DFT results

formula & symmetry & theory & volume [Å³/atom] & observed \\
\hline
ScMg2Pd2Zn & Pmc21 & r2SCAN meta-GGA & 17.8 & - \\
orthorhombic Bi5Ca2In & Cmmm & r²SCAN+rVV10 & 29.4 & - \\
monoclinic AuBa8Mg2 & C2/m & r2SCAN meta-GGA & 48.4 & - \\
monoclinic BBiCaS4 & C2/m & r²SCAN+rVV10 & 23.1 & - \\
CrFeRh4Ga2 & P4/mmm & r2SCAN meta-GGA & 13.5 & - \\
tetragonal Au3Cu4 & I4/mmm & r2SCAN meta-GGA & 14.1 & - \\
Sr3LaV3O12 & Cm & r2SCAN meta-GGA & 14.2 & - \\
orthorhombic ErGe2Ir & Immm & r2SCAN meta-GGA & 18.6 & volume = 18.43 Å³/atom (diffraction) \\